Simulation summary

* V₃Mo₂Cr₄ (P3̄m1): r2SCAN+rVV10 mean density of states in a window of roughly ±0.2 eV centred on EF 0.529 states/eV per atom
* ZnAl₂Se₄ (R3̄m), +1% (0001) biaxial strain: rev-vdW-DF2 mean atomic volume 24.1 A^3/atom; vs experiment: unstrained ZnAl2Se4 (I-4): volume = 23.58 Å³/atom (diffraction)
* PtCu₅ (Cmmm), under an applied pressure of 5 GPa: DFT-r2SCAN K0 206 GPa
* CrRh2Ge (I4/mmm): MS0 total magnetic moment per atom 0.00 μB per atom
* hexagonal Gd2O2S (P-3m1), +2.25% biaxial strain in the (11-20) plane, other dimensions held: HSE03 largest local magnetic moment (spin contribution) 6.850 μ_B; vs experiment: unstrained Gd2O2S (P-3m1): ordered moment = 6.78 μB (powder, for Gd, 1.8 K, magnetisation plateau above 12 T)
* Ti₄GeSe₁₀ (P3̄m1): r2SCAN+D3(BJ) theoretical density 5.292 g/cc, average nearest-neighbor distance 2.548 Å, lattice constant a 3.549 Å, cell parameter along the c axis 30.30 Å, Ge-site bond length averaged over the 6 nearest neighbours 2.538 Å
* Ti₂Pt₂S₆TeSe (P1): HSE06+D3(BJ) calculated band gap 0.63 eV
* WCr₁₀ (C2/m), +1% (010) biaxial strain: HSEsol mean density of states in a window of roughly ±0.4 eV centred on EF 0.448 states/eV per atom
* Mo4Cu3 (Fmmm), +2.4% uniaxial strain along [001]: HISS mean density of states in a window of roughly ±0.2 eV centred on EF 0.558 states/eV per atom
* SrIn2SnO6 (R-3): DFT-HSE06 (remark: doubtful) harmonic mean of the directional hole effective masses 1.747 m_e
* Ag2InGaSe4 (I-4): DFT-HSE06 calculated smallest direct gap 2.246 eV; vs experiment: AgGa0.5In0.5Se2 (alloy, I-42d): band gap = 1.4 eV (optical transmission edge)
* Sc₄NiIn₃ (P4/mmm), FM: DFT (LDA) (remark: doubtful: it includes the strain energy of another functional's geometry) formation energy from the elements -0.52 eV/atom
* Mg₃ZnIn₂P₂N₈ (P1), at the lattice parameters of Mg₃ZnGa₂P₂N₈: AM05 average electron effective mass 0.33 m_e
* Y₃RhAgPdGa₃ (P6̄), under uniaxial strain of -1.5% in the [112̄0] direction: DFT-PBEsol calculated band gap 0.00 eV
* SnV₂S₅Te (P3m1), +1% (0001) biaxial strain: vdW-DF2 mean atomic volume 23.3 A^3/atom
* NiPtBi₃ (P2₁/m), under uniaxial strain of -1.5% in the [001] direction: PET-OMAD-S (machine-learned potential) strain energy Es 0.960 meV atom⁻¹, uniaxial stress (tension positive) -0.885 GPa